compound & space group & case & experiment & functional & remark & result \\
\hline
orthorhombic Al2 La1 O6 Y1 & Imm2, #44 & - & - & MACE-MPA-0 (machine-learned potential) & without LO-TO splitting & maximum zone-center phonon frequency (no LO-TO splitting) 725 1/cm \\
HCl & I4mm & at 4 GPa & HCl (Cmc21) at ambient pressure: volume 19.77 Å³/atom (diffraction) & DFT-LDA & - & cell volume per atom 13 A^3/atom \\
monoclinic ordered Si0.5Ge0.5 & C2/c, #15 & at 1.5 GPa & - & r2SCAN meta-GGA & doubtful & CBM effective mass 0.26 mₑ \\
cubic Cl6 Cs2 Pd1 & Fm-3m, #225 & - & highest zone-centre phonon 338 cm⁻¹ (powder, far-infrared ATR peak) & PET-OMAD-S (machine-learned potential) & without LO-TO splitting & maximum zone-center phonon frequency (no LO-TO splitting) 335 1/cm \\
rhombohedral As1 Br1 Ga2 & R3m, #160 & +0.5% biaxial strain in the (0001) plane & - & DFT-LDA & - & cell volume per atom 26 A^3/atom \\
rhombohedral ordered Al0.5In1.5O3 & R3, #146 & - & - & PET-OMat-S (machine-learned potential) & - & cell volume per atom 12 A^3/atom \\
rhombohedral ordered Na0.75Li0.25I & R-3m, #166 & - & - & PET-MAD-S 1.6 (machine-learned potential) & - & compression modulus 19 GPa \\
rhombohedral ordered AlSe0.5S0.5 & R3m, #160 & - & - & SevenNet-l3i5+D3(BJ) (machine-learned potential) & - & G_VRH 11.15 GPa; aggregate Young's modulus Y (VRH) 28.72 GPa; C11 96.23 GPa; C12 33.11 GPa; C13 1.67 GPa; C33 16.66 GPa \\
rhombohedral C2 Ge1 Si2 & R3m, #160 & at 4.5 GPa & - & rev-vdW-DF2 & - & cell volume per atom 12 A^3/atom \\
SrZrNi4P4 & C2/m & - & - & revPBE & - & N(E) within ~0.2 eV of EF 0.329 states/eV per atom \\
tetragonal Ca1 Mn1 Se2 & I4_1/amd, #141 & - & - & DFT (PBE) & - & computed VBM–CBM gap 0.9 eV \\
Mo2 O8 Zr1 & - & 2D sheet, +2% biaxial strain in its plane & - & DFT-LDA & - & total energy per atom referenced to zero strain 5.616 meV/atom; average in-plane stress (tensile positive) 1.586 N/m \\
hexagonal I1 In2 P1 & P-6m2, #187 & at 1 GPa & - & r2SCAN meta-GGA & - & computed minimum vertical band gap 0.656 eV \\
orthorhombic Ag1 Cl5 Li4 & Immm, #71 & - & - & DFT (PBE) & - & formation energy -1.5 eV per atom \\
B20 RuGe & - & -1% uniaxial strain along [110] & - & DFT (PBEsol) & - & D_calc 10.28 g cm⁻³; average nearest-neighbor distance ⟨dNN⟩ 2.447 Å; shortest Ge nearest-neighbour distance 2.442 Å; distance from Ge to its farthest first-shell neighbor 3.014 Å; mean transverse strain ε_trans 0.308 % \\
rhombohedral Al1 B1 K2 O6 Zr1 & R3m, #160 & - & - & RPBE & - & formation energy -2.4 eV per atom \\
trigonal Cd1 Hg3 S6 Zn2 & P3m1, #156 & - & - & r2SCAN meta-GGA & - & cell volume per atom 24 A^3/atom \\
trigonal C1 Ti1 W1 & P3m1, #156 & - & - & DFT (PBE) & doubtful: it includes the strain energy of another functional's geometry & formation energy -0.5 eV per atom \\
cubic SrNbO3 & - & +2.4% uniaxial strain along [111], other dimensions held & - & DFT (PBEsol) & doubtful & N(E) within ~0.2 eV of EF 0.244 states/eV per atom \\
rutile-type VF2 & - & -0.5% biaxial strain in the (001) plane & - & HSE03 & - & computed VBM–CBM gap 2.8 eV \\
PbSnO3 & Amm2 & -2% uniaxial strain along [001] & - & DFT (PBE) & - & total energy per atom referenced to zero strain 2.927 meV/atom; uniaxial stress (tension positive) -3.261 GPa \\
monoclinic As7 Ge1 Zr4 & Pm, #6 & - & - & PET-MAD-S 1.6 (machine-learned potential) & - & compression modulus 103 GPa \\
orthorhombic O8 Si2 Sn1 Zr1 & Immm, #71 & -1.5% biaxial strain in the (001) plane & - & HSE06@PBE & - & computed minimum vertical band gap 4.694 eV \\
cubic Mn1 Ru1 & Pm-3m, #221 & - & - & DFT-LDA & - & total magnetic moment per atom 1.5 μ_B/atom \\